First-principles data

orthorhombic Ba2 Ca1 O3 (#71), in the Ba2SrO3 lattice / DSH / calculated minimum direct energy gap: 4.873 eV
rhombohedral Al1 Lu1 O3 (#161) / DD-RSH-CAM / calculated minimum direct energy gap: 8.568 eV
rhombohedral Lu1 O1 P1 Zn1 (#166), -1.6% uniaxial deformation along [1-100] / r²SCAN0 / calculated minimum direct energy gap: 2.532 eV
cubic ordered Hg0.25Zn0.75S (#215) / EV93 / calculated minimum direct energy gap: 1.911 eV
Rb2CuAuC4 (Pmmm), at 1.5 GPa / GW (G₀W₀@HSE06) / calculated minimum direct energy gap: 3.480 eV
rhombohedral Cd5 Pb1 Se6 (#146) / HSE06 hybrid DFT / calculated minimum direct energy gap: 1.963 eV
tetragonal N4 Sc2 Zn1 Zr1 (#82) / r2SCAN meta-GGA / calculated minimum direct energy gap: 3.141 eV
zinc-blende AlAs (F-43m), -1% biaxial strain in the (111) plane / GGA-PBEsol / calculated minimum direct energy gap: 1.925 eV; vs lab value: unstrained AlAs (F-43m): smallest direct gap = 3.02 eV (298 K, at zone centre)
h-BN (#194), sheared by +4.5% between the [11-20] and [1-100] axes / HISS / calculated minimum direct energy gap: 6.614 eV; vs lab value: BN (hexagonal (layered), P63/mmc): smallest direct gap = 6.42 eV (film, 300 K, photocurrent excitation spectroscopy)
trigonal Ag1 F6 Ga1 Sn1 (#149), in the NaSnGaF6 lattice / HSE06 hybrid DFT / calculated minimum direct energy gap: 4.611 eV
ottemannite Sn2S3, (001) plane strained biaxially by -0.5% / HSE06 hybrid DFT / calculated minimum direct energy gap: 1.351 eV
monoclinic Ag2 Ge1 Hg1 S2 Te2 (#5) / mBJ / calculated minimum direct energy gap: 0.666 eV
rhombohedral Bi1 S2 Sb3 Te4 (#160) / HISS / calculated minimum direct energy gap: 0.983 eV
orthorhombic Mg2 Se3 Sr1 (#71), in the CaMg2Se3 lattice / vdW-DF2 / calculated minimum direct energy gap: 1.944 eV
ZnAlAsO (Pca21) / AK13 / calculated minimum direct energy gap: 1.906 eV
beta-V2O5, uniaxial ε_[100] = +2.4%, ε⊥ = 0 / HSEsol / calculated minimum direct energy gap: 3.208 eV; vs lab value: unstrained V2O5 (Pmmn): smallest direct gap = 2.3 eV (powder, diffuse reflectance)
orthorhombic Al1 B1 N1 P1 (#26), +3% (001) biaxial strain, out-of-plane dimension fixed / r²SCAN+rVV10 / calculated minimum direct energy gap: 1.028 eV
3R-MoS2, sheared by +2.4% between the [1-100] and [0001] axes / TASK / calculated minimum direct energy gap: 2.014 eV
rhombohedral Cl6 Li2 Rb1 Y1 (#148), at 6 GPa / GGA-PBEsol / calculated minimum direct energy gap: 5.288 eV
monoclinic Ag1 Ge2 H6 Na1 (#6) / SCAN0 / calculated minimum direct energy gap: 3.677 eV
Ca2LaBiO6 (R-3) / GGA-PBEsol / calculated minimum direct energy gap: 2.570 eV
LaS2 (C2/m) / revTPSS / calculated minimum direct energy gap: 2.562 eV
monoclinic Ba1 Cd2 Cs2 Se4 (#12), +3.6% uniaxial deformation along [100] / HSE06 hybrid DFT / calculated minimum direct energy gap: 2.361 eV
BiSbS3 (Pmn21) / r²SCAN+D3(BJ) / calculated minimum direct energy gap: 1.540 eV
trigonal ordered AlAs0.25Sb0.75 (#156), -1.5% uniaxial deformation along [0001] / HSE06 hybrid DFT / calculated minimum direct energy gap: 0.895 eV
rhombohedral Cd1 O6 Sn2 Sr1 (#146) / B3PW91 / calculated minimum direct energy gap: 3.194 eV
tetragonal K1 Na1 S1 (#129) / HSE06 hybrid DFT / calculated minimum direct energy gap: 3.495 eV
orthorhombic Al6 As5 P1 (#21), (001) plane strained biaxially by -0.75% / OFR2 / calculated minimum direct energy gap: 1.580 eV
Cs3Ag3As2 (R-3m), on the lattice of Cs3Ag3P2 / r²SCAN+D3(BJ)-ATM+SOC / calculated minimum direct energy gap: 1.803 eV
marshite (CuI), at 0.5 GPa / HSE06 hybrid DFT / calculated minimum direct energy gap: 2.759 eV; vs lab value: CuI (sphalerite, F-43m) at ambient pressure: band gap = 2.95 eV (298 K, direct)
trigonal As1 Ge1 K1 (#156) / r²SCAN+D3(BJ) / calculated minimum direct energy gap: 0.605 eV
BaSrCdAs2 (Cmc21), on the lattice of BaSrMgAs2 / HSE06 hybrid DFT / calculated minimum direct energy gap: 1.242 eV